At the r²SCAN+U level, Li2Ca3V2F12 (C2/m) shows an E_form of -3.55 eV/atom. According to DFT-HSE06, CaMoF6 (Fm-3m) has an E_form of -3.21 eV/atom. At the DFT-r2SCAN level, ε-Fe5Al8 shows an E_form of -0.21 eV/atom. At the r²SCAN+rVV10 level, Sn2Ge5Te2I10 (P-3m1) shows an E_form of -0.30 eV/atom. According to DFT-r2SCAN, LiAuCl2 (P2/c) has an E_form of -1.17 eV/atom. According to DFT-PBE, lithium manganese(III) oxide (LiMnO2) (R-3m) has an E_form of -1.80 eV/atom. Experiment gives LiMnO2 (Pmmn) a formation enthalpy of -839.4 kJ/mol (powder, 300 K). At the DFT-r2SCAN level, Ta5Ga3 (I4/mcm) shows an E_form of -0.33 eV/atom. As measured, it has a formation enthalpy of -226.4 kJ/mol (powder, direct synthesis calorimetry at 1373 K). At the DFT-r2SCAN level, SrCaEuO3 (C2/c) shows an E_form of -3.03 eV/atom. According to r²SCAN+rVV10, Ga2ZrI6 (R-3) has an E_form of -0.74 eV/atom. According to DFT-r2SCAN, Tl3TaS4 (P-43m) has an E_form of -0.68 eV/atom. According to r²SCAN+rVV10, elpasolite Rb2NaYF6 has an E_form of -3.62 eV/atom. At the r²SCAN+rVV10 level, Cs2SBr6 (Fm-3m) shows an E_form of -0.99 eV/atom. At the DFT-PBE level, hafnium tungstate (HfW2O8) (P-3m1) shows an E_form of -2.52 eV/atom. At the DFT-r2SCAN level, Cr2F7 (Imma) shows an E_form of -2.86 eV/atom. At the DFT-r2SCAN level, YNi3B2 (P6/mmm) shows an E_form of -0.46 eV/atom. At the r²SCAN+rVV10 level, Cs2Hg6S7 (P4_2nm) shows an E_form of -0.54 eV/atom. According to DFT-r2SCAN, CsMgVO4 (F-43m) has an E_form of -2.67 eV/atom. At the DFT-r2SCAN level, V4FeIrSi2 (Pm) shows an E_form of -0.51 eV/atom. At the DFT-r2SCAN level, GdPd7 (Fm-3m) shows an E_form of -0.43 eV/atom. At the DFT (LDA) level, LiCa2Zn (Fm-3m) shows an E_form of -0.11 eV/atom. According to DFT-r2SCAN, ordered RhPt2Ge0.5Si0.5 (Cm) (NM calculation) has an E_form of -0.45 eV/atom. At the r²SCAN+U level, Fe3MoO6 (R-3) shows an E_form of -1.75 eV/atom. At the r²SCAN+rVV10 level, Cs2GeS4 (C2/m) shows an E_form of -1.01 eV/atom. At the DFT-PBE level, RbTe (P-62m) shows an E_form of -0.85 eV/atom. According to DFT-r2SCAN, K2Ta3Se9 (Amm2) has an E_form of -0.95 eV/atom. According to DFT-PBE, CeMg8Zr (P-6m2) has an E_form of 0.02 eV/atom. At the DFT-r2SCAN level, Ti2Cu3 (P4/nmm) shows an E_form of -0.14 eV/atom. When it is measured, the formation enthalpy is -46.8 kJ/mol, or -0.09701 eV/atom (calorimetry). At the DFT-r2SCAN level, GdPd7B2 (C222) shows an E_form of -0.40 eV/atom. At the DFT-r2SCAN level, zinc molybdate (ZnMoO4) (P3_121) shows an E_form of -1.95 eV/atom. Experiment gives ZnMoO4 (P-1) a formation enthalpy of -1139.7 kJ/mol. According to DFT-r2SCAN, Cu2MgTiO4 (Pnnm) (NM calculation) has an E_form of -2.19 eV/atom. At the DFT-r2SCAN level, Ta2VGeC (Cmcm) shows an E_form of -0.56 eV/atom. At the r²SCAN+U level, iron aluminate (FeAl2O4) (I4_1/amd) shows an E_form of -2.86 eV/atom. In experiments on FeAl2O4 (Fd-3m), the formation enthalpy is -1951 kJ/mol (298.15 K, assessed experimental thermochemistry).